Computed values

niobium tungsten selenide NbW3Se8 in #6; rev-vdW-DF2; DOS near E_F (about ±0.4 eV): 0.364 states/eV per atom
TaS2 in R-3m, sheet, 3 layers; WC (remark: doubtful: it includes the strain energy of another functional's geometry); energy of cleavage: 0.15 J/m²
GeHf2O8Si in #119, neutral O vacancy (next to 1 Si), 36-atom supercell, referenced to the pure elements; MACE-MPA-0+D3(BJ) (machine-learned potential); energy of formation: 5.66 eV
Y2BiO2 in I4/mmm; rev-vdW-DF2; DOS near E_F (about ±0.2 eV): 0.127 states/eV per atom
Cu3Au-type CdPt3, (111) surface, thickness t = 11.5 Å; r2SCAN+rVV10; DOS near E_F (about ±0.2 eV): 0.947 states/eV per atom
α-Sn in Fd-3m, neutral Sn vacancy, 32-atom cell; DFT (PBEsol); DOS near E_F (about ±0.4 eV): 0.350 states/eV per atom
lithium arsenide Li3As in #225, (110) surface, thickness t = 19.5 Å; vdW-DF (remark: doubtful: it includes the strain energy of another functional's geometry); surface energy σ: 0.76 J/m²
CoNi2Si6 in Immm, (100) surface, 5.7 Å film; vdW-DF-C09 (remark: doubtful: it includes the strain energy of another functional's geometry); surface energy σ: 1.95 J/m²
manganese sulfide MnS2 in #2, nanosheet, 2 layers thick; PBE+D3(BJ); computed band gap: 0.51 eV [experimental value: bulk MnS2 (Pa-3): band gap = 2.0 eV (approximate value quoted from Zhou et al.)]
CoO2Pd delafossite, P replacing O, 1/14 substitution; DFT (r2SCAN) (remark: doubtful: it includes the strain energy of another functional's geometry); substitution energy E_sub: 3.83 eV
GeNi7PtSi3 in #6; revTPSS; computed band gap: 0.00 eV
BGa2P3 in #6; DFT (PBE); computed width of the largest electronic gap close to E_F: 0.742 eV; computed E_LUMO − E_HOMO: 0.742 eV
manganese ruthenium germanide Mn2RuGe in #40, (100) surface, thickness t = 6.1 Å; DFT (PBEsol); DOS near E_F (about ±0.2 eV): 1.019 states/eV per atom; spin polarisation of the electronic states near the Fermi level: 20.25 %; maximum site-projected spin moment: 3.039 Bohr magnetons
Ga6Se5Te, nanosheet; DFT (PBEsol) (remark: doubtful); conduction band minimum below the vacuum level: 3.69 eV
TiTaRe2 in Fm-3m, (110) surface, 6.7 Å film; DFT (LDA) (remark: doubtful: it includes the strain energy of another functional's geometry); surface energy σ: 3.50 J/m²
Ti2Nb2CN3 in Pmmm, Sn substituting for Ti (next to 6 N), 1 in 8; DFT (LDA); DOS near E_F (about ±0.4 eV): 0.384 states/eV per atom
CSiW2 in #194, neutral Si vacancy, 32-atom supercell, referenced to the pure elements; SevenNet-0 (machine-learned potential) (remark: doubtful: it relaxed to a cell whose proportions differ from the given one's by over 8%); energy of formation: 2.25 eV
ScGaN2 in P3m1, (11-20) surface, 5.1 Å film; DFT (PBEsol); conduction band minimum below the vacuum level: 2.69 eV
sodium copper antimonide NaCu4Sb2 in #166, (11-20) surface, thickness t = 6.4 Å; DFT (r2SCAN); computed band gap: 0.00 eV
AlSb in P3m1, under +0.8% of biaxial strain in the (0001) plane; DFT (PBEsol); computed width of the largest electronic gap close to E_F: 0.835 eV; computed E_LUMO − E_HOMO: 0.835 eV [experimental value: unstrained AlSb (F-43m): band gap = 1.65 eV (300 K)]
tantalum niobium nitride TaNb2N3 in #187, neutral native N interstitial, 24-atom supercell, referenced to the pure elements; LAK (remark: doubtful: it includes the strain energy of another functional's geometry); energy of formation: 6.08 eV
InGaAlN3 in Cm, (010) surface, 4.9 Å film; DFT (PBEsol); computed band gap: 0.77 eV
intermetallic Ni3Al4 in #12, (110) surface, thickness t = 10.8 Å; rev-vdW-DF2; computed band gap: 0.00 eV
quartz (O2Si) in #154, (0001) surface, thickness t = 9.2 Å; PBE+D3(BJ); IP: 8.39 eV [experimental value: O2Si (amorphous): ionisation energy = 9.4 eV]